{"compound": "LiAlTe2", "space_group": "R-3m, no. 166", "method": "DFT-PBEsol", "remark": "doubtful: it includes the strain energy of another functional's geometry", "formation energy [eV/atom]": -0.61}
{"compound": "Pb2FeNbO6", "space_group": "P4/mmm, no. 123", "system": "(100) biaxial strain, ε = +0.75%", "method": "DFT-PBEsol", "volume [Å³/atom]": 12.5}
{"compound": "15R-SiC", "space_group": "R3m", "method": "DFT-r2SCAN", "volume [Å³/atom]": 10.3, "measured": "SiC (P3m1): volume 10.35 Å³/atom (diffraction)"}
{"compound": "Rb2AgNiF6", "space_group": "Fm-3m, no. 225", "method": "PBE+U", "magnetic moment [μB/atom]": 0.10}